ordered Mg0.25Zn0.75S0.75Te0.25 (space group P3m1) | r2SCAN+rVV10 | atomic volume 22.3 Å3/atom
MgHfIrZn (space group F-43m), with the lattice vectors of MgTiIrZn | optB88-vdW | average DOS within approximately ±0.2 eV of the Fermi level 0.532 states/eV per atom | Fermi-surface average of v_F 4.958 10⁵ m/s
ordered CaS0.2Te0.8 (space group I-4m2) | DFT-r2SCAN (remark: doubtful) | hole effective mass m_h* harmonically averaged over directions 1.970 m₀
Co6Zn3Si2Ge (space group Cmmm), ε_biax = +2% in the (001) plane | HSE12 | atomic volume 11.1 Å3/atom
GeBi2Se4 (space group R3m) | rVV10 | minimum optical phonon frequency ω_min at the Γ point (imaginary modes negative) 31.37 1/cm
Ti6P (space group P-31m) | DFT-r2SCAN | E_form -0.27 eV per atom
In2Ga3As3Bi2 (space group R3m) | DFT-HSE06 | average DOS within approximately ±0.2 eV of the Fermi level 0.081 states/eV per atom
Cs3HF2 (space group P-3m1) | DFT-r2SCAN | m_e* 0.51 m₀
Ta2W3Mn (space group R-3m) | AM05 | average DOS within approximately ±0.2 eV of the Fermi level 0.998 states/eV per atom | spin polarisation in the vicinity of the Fermi level 31.10 % | highest spin magnetic moment among all atomic sites 1.488 μ_B
V6WGe (space group Pm-3) | DFT-r2SCAN | atomic volume 13.7 Å3/atom
LiLaAg2 (space group R-3m) | mBEEF | average DOS within approximately ±0.2 eV of the Fermi level 0.684 states/eV per atom | Fermi-surface average of v_F 4.427 10⁵ m/s
AlB2N3 (space group P-4m2) | DFT-HSE06 | calculated band-gap energy 3.55 eV
Zn3ScS4 (space group Cmmm) | DFT-PBEsol | calculated band-gap energy 0.00 eV
MgAgO2 (space group Cmmm) | MACE-MPA-0 (machine-learned potential) | atomic volume 11.4 Å3/atom
AgGaSiSe4 (space group I-4) | DFT-r2SCAN | ε(0) 9.5
ordered InP0.8As0.2 (space group Imm2) | DFT-PBEsol | m_e* 0.03 m₀
Cd4Zn2Se3STe2 (space group C2) | r2SCAN+D4 | m_e* 0.11 m₀
Sr2Sb2O2S3 (space group C2/m) | PBEsol+D3 (remark: without LO-TO splitting) | maximum zone-center phonon frequency (no LO-TO splitting) 612 1/cm
SrYIr4 (space group F-43m) | r2SCAN-L | E_form -0.59 eV per atom
Nb4Ti3Mo2 (space group P-3m1), with the lattice vectors of Nb4W3Mo2 | HISS+SOC | average DOS within approximately ±0.2 eV of the Fermi level 1.002 states/eV per atom
Ca2Zn3 (space group P-3m1) | rSCAN | calculated band-gap energy 0.00 eV
Ge2N2O (space group Cmc21) | BEEF-vdW | atomic volume 14.2 Å3/atom [experiment: volume 13.68 Å³/atom (diffraction)]
ordered SrZn0.5Cd0.5C2N4 (space group Amm2) | LAK (remark: doubtful: it includes the strain energy of another functional's geometry) | E_form -0.62 eV per atom
Ge4SF6 (space group R3), at 4.5 GPa | SevenNet-l3i5+D3(BJ) (machine-learned potential) (remark: doubtful: it relaxed to a cell whose proportions differ from the given one's by over 8%; without LO-TO splitting) | maximum zone-center phonon frequency (no LO-TO splitting) 407 1/cm
ScRhNiCd (space group F-43m) | DFT-PBEsol (remark: without LO-TO splitting) | maximum zone-center phonon frequency (no LO-TO splitting) 226 1/cm
NaScS2 (space group R-3m) | DFT-r2SCAN | κ_l,avg (300 K) 6.978 W/m-K | κ_L (⊥ c, 300 K) 8.773 W/m-K | κ_L,c(300 K) 3.388 W/m-K | average κ_L at 300 K (isotopically pure) 7.019 W/m-K
Ti2WIn (space group P4/mmm) | DFT-PBEsol (remark: without LO-TO splitting) | maximum zone-center phonon frequency (no LO-TO splitting) 285 1/cm
Cs4PI (space group C2/m) | DFT-r2SCAN | calculated band-gap energy 0.16 eV
ilmenite-type zinc metastannate, ε = +3.6% along [0001], all other strain components zero | DFT-PBEsol | E_strained − E_unstrained 9.396 meV per atom | uniaxial tensile stress (negative in compression) 7.141 GPa
α-tungsten trioxide (space group P4/ncc) | MACE-MPA-0 (machine-learned potential) | atomic volume 14.4 Å3/atom [experiment: volume 13.74 Å³/atom (diffraction)]
magnesium boron nitride (space group P4/mmm), ε_biax = +3% in the (001) plane | DFT-r2SCAN | relative change in the (001) interplanar spacing -1.055 %
Zr2SiP3 (space group P-4m2) | DFT-HSE06 | average DOS within approximately ±0.2 eV of the Fermi level 0.209 states/eV per atom